Crystal	Symmetry	System	Method	Remark	Result	measured
Ti3ZrSi2Ge2	Pm	-1% biaxial strain in the (001) plane	PET-OMat-S (machine-learned potential)	-	strain energy per atom 2.394 meV/atom; avg. in-plane stress (+ = tension) -2.349 GPa	-
Sn2Fe	Fmmm	-	rSCAN	-	near-Fermi-level density of states (DOS, window half-width ≈ 0.4 eV) 0.401 states/eV per atom; maximum spin magnetic moment on a single atom 2.437 Bohr magnetons	Sn2Fe (I4/mcm): ordered moment = 1.7 μB (for Fe, 5 K, magnetic structure in MAGNDATA)
Sb4SeTe5	P1	+1% biaxial strain in the (100) plane	r2SCAN+D3(BJ)	-	strain energy per atom 1.107 meV/atom; avg. in-plane stress (+ = tension) 0.570 GPa	-
GeSi2O6	C222	+1.2% biaxial strain in the (100) plane	DFT-PBEsol	-	electron effective mass 0.54 m₀	-
ordered Sn0.25Ge0.75	P-4m2	-1% biaxial strain in the (100) plane	GFN1-xTB (tight binding)	-	strain energy per atom 1.784 meV/atom; avg. in-plane stress (+ = tension) -1.008 GPa	-
ordered Mg0.5Zn0.5O	P3m1	-	MACE-MPA-0 (machine-learned potential)	-	mean atomic volume 12.3 Å^3/atom	-
H4NiO2Cl2	C2/m	-	HSEsol	-	maximum spin magnetic moment on a single atom 1.696 Bohr magnetons	-
ordered AlP0.5As0.5	P3m1	+1% uniaxial strain along [11-20]	DFT-r2SCAN	without LO-TO splitting	ω_max(Γ) 467 1/cm	-
ordered Ge0.5Si0.5O2	Cmmm	-	DFT-r2SCAN	-	computed lowest direct bandgap 4.147 eV	-
Al4TeSe2S	P3m1	-	DFT (LDA)	-	mean atomic volume 24.6 Å^3/atom	-
ordered Hf0.25Zr0.75O2	P-4m2	-0.8% biaxial strain in the (001) plane	DFT-PBEsol	-	mean atomic volume 10.9 Å^3/atom	-
In2Ag	R3m	+1.5% uniaxial strain along [11-20]	PET-MAD-S 1.6 (machine-learned potential)	doubtful: the cells may differ in a second way, such as a distortion that only some of them made, so their differences needn't come from the stated change	mean atomic volume 23.0 Å^3/atom	unstrained In2Ag (I4/mcm): volume = 22.17 Å³/atom (diffraction)
Pb2SSe	P4/nmm	-	DFT (LDA)	doubtful: the gap is so narrow that the bands may be inverted	hole effective mass (harmonic mean over directions) 0.100 m₀	-
hexagonal MoTe2	-	+1.5% uniaxial strain along [11-20], other dimensions held	DFT-HSE06	-	computed lowest direct bandgap 1.349 eV	unstrained MoTe2 (P63/mmc): smallest direct gap = 1.03 eV (room-temperature photoluminescence)
Al2InN3	Cmc2_1	-1% biaxial strain in the (001) plane	DFT-PBEsol	-	computed energy gap 2.35 eV	-
AgRbGeF6	P3m1	+1.6% uniaxial strain along [0001], other dimensions held	HSE06@PBE	-	computed energy gap 5.03 eV	-
zinc-blende ZnS	F-43m	+2.4% uniaxial strain along [111]	DFT-HSE06	-	computed lowest direct bandgap 3.020 eV	unstrained ZnS (β, F-43m): band gap = 3.54 eV (300 K)
Ga2In2SSe3	P3m1	-	GW (G0W0 from PBE)	-	computed energy gap 1.43 eV	-
wurtzite CdS	-	-2.4% uniaxial strain along [11-20], other dimensions held	PBE0	-	computed lowest direct bandgap 2.723 eV	unstrained CdS (P63mc): band gap = 2.42 eV (bulk)
PbSi9	I-4	-	WC	-	electron effective mass 0.26 m₀	-
InCuO2	R3m	-	DFT-PBE	-	lattice constant a 3.476 Å; c-axis length 16.37 Å; theoretical density 6.119 g/cm3; mean nearest-neighbour (NN) spacing 2.077 Å; shortest In–X distance (X in the first shell) 2.118 Å; longest center-to-vertex distance in the In coordination polyhedron 2.140 Å	-
ordered AlP0.8As0.2	I-4m2	-	PET-OMAD-S (machine-learned potential)	-	elastic modulus C44 53.86 GPa; Poisson's ratio from the Hill-averaged bulk and shear moduli 0.280; empirical Vickers hardness estimate 6.218 GPa; longitudinal wave velocity of the polycrystalline aggregate 7.128 km/s; polycrystalline transverse sound velocity 3.943 km/s; Debye temperature from elastic constants 474.6 K	-
ordered AlSe0.75S0.25	P3m1	-	PBE+D3(BJ)	-	softest optical mode frequency at q = 0 (negative if unstable) 23.50 1/cm	-
Zr3GeO8	P-43m	-	DFT-PBEsol	-	E_f -3.10 eV/atom	-
AlRu3HfN3	P-6m2	-	PET-OMAD-S (machine-learned potential)	without LO-TO splitting	ω_max(Γ) 637 1/cm	-
GeCO4	C2	on the lattice of SiCO4	HSE06@PBE	-	computed energy gap 4.56 eV	-
MoHfN2	P-6	+2% uniaxial strain along [0001]	MACE-MPA-0 (machine-learned potential)	-	strain energy per atom 3.366 meV/atom; applied uniaxial stress (σ > 0 for tension) 4.505 GPa	-
Ba2SbTaO6	Fm-3m	-	MACE-MPA-0 (machine-learned potential)	-	K_0 133 GPa	-
Pt3Mg3ZnSn	Pmm2	-	PET-OMat-S (machine-learned potential)	without LO-TO splitting	ω_max(Γ) 318 1/cm	-
CdMgGeSiO6	R3	+1.5% biaxial strain in the (0001) plane	DFT-r2SCAN	-	electron effective mass 0.31 m₀	-
ordered Sn0.125Si0.875	R3m	-	DFT-PBEsol	-	lattice constant a 3.932 Å; c-axis length 38.73 Å; theoretical density 3.029 g/cm3; mean nearest-neighbour (NN) spacing 2.373 Å	-
Sn2GeSiO8	Pm	+1.5% biaxial strain in the (001) plane	MACE-MPA-0 (machine-learned potential)	-	mean atomic volume 10.8 Å^3/atom	-